- PbCd2Se2Te (space group P3m1): r²SCAN volume per atom 26.7 Å³ per atom
- MgIn2SiTeSe3 (space group Cm): AK13 electron effective mass m* 0.36 m₀
- rock-salt thallium(I) chloride, +1% equibiaxial strain in (110): GGA-PBEsol calculated direct gap E_g,dir 2.116 eV; vs experimental value: unstrained TlCl (Pm-3m): smallest direct gap 3.42 eV
- SnSe (tin monoselenide) (space group P2_1/m), uniaxial strain ε = -1% along [100]: rVV10 volume per atom 28.3 Å³ per atom; vs experimental value: unstrained SnSe (Fm-3m): volume 27.27 Å³/atom (diffraction)